Computed values

According to r2SCAN, HfCoPt2 (space group P4/mmm) has a V/N of 15.1 A^3/atom. At the HSE06 level, Au2Cu3In (space group P-6m2) shows a V/N of 16.1 A^3/atom. At the TM level, CsP3 (space group I4/mcm) shows a V/N of 35.6 A^3/atom. At the r2SCAN+SOC level, LaYBi2 (space group R-3m) (-1% biaxial strain in the (10-10) plane) shows a V/N of 33.6 A^3/atom. At the PBEsol level, Zr2As (space group I4/mmm) shows a V/N of 19.1 A^3/atom. According to LDA, CaMgTl2I6 (space group Pm) has a V/N of 36.0 A^3/atom. At the PBEsol level, NbPdGa (space group I4mm) shows a V/N of 15.2 A^3/atom. According to r2SCAN+D3(BJ)-ATM, R-Nb2O5 (space group C2/m) has a V/N of 14.0 A^3/atom. As measured, it has a volume of 14.64 Å³/atom (diffraction).